Crystal  Space group  Case  Functional  Remark  Result  lab value
VW4N5  No. 87  -  DFT-PBEsol  -  lattice constant a 6.849 Å; lattice parameter c 4.228 Å; density 14.34 g/cm3; average nearest-neighbour interatomic distance 2.101 Å; minimum distance from W to its nearest neighbors 2.134 Å; longest W–neighbour distance in the first coordination sphere 2.314 Å  -
Fe20B6Sn3  No. 225  -  DFT-PBE  -  volume per atom 10.9 Å^3/atom  -
MoCrO6  -  2D sheet, in-plane εxx = εyy = -0.5%  DFT (LDA)  -  orientationally averaged effective hole mass (harmonic average) 1.023 mₑ; energy difference ΔE with respect to the unstrained lattice 0.349 meV per atom; mean normal membrane stress (tension positive) -0.664 N/m  -
PtLiSi  F-43m  +3% biaxial strain in the (001) plane  DFT (LDA)  -  minimum optical phonon frequency ω_min at the Γ point (imaginary modes negative) 251.4 cm-1  -
AlAgLi2  No. 216  -  DFT-PBEsol  -  volume per atom 15.1 Å^3/atom  volume = 16.00 Å³/atom (diffraction)
ZrHf2CN2  No. 139  -  DFT-r2SCAN  doubtful: it includes the strain energy of another functional's geometry  ΔEf -1.74 eV atom⁻¹  -
Cu3Au7  No. 5  -3% equibiaxial strain in (100)  DFT-PBE  -  avg. in-plane stress (+ = tension) -3.114 GPa  -
ordered Zr0.5Hf0.5O2  No. 115  +2% equibiaxial strain in (001)  DFT-PBE  -  lattice constant a 3.684 Å; lattice parameter c 5.223 Å; density 7.817 g/cm3; average nearest-neighbour interatomic distance 2.095 Å; minimum distance from Zr to its nearest neighbors 2.098 Å; longest Zr–neighbour distance in the first coordination sphere 2.098 Å  -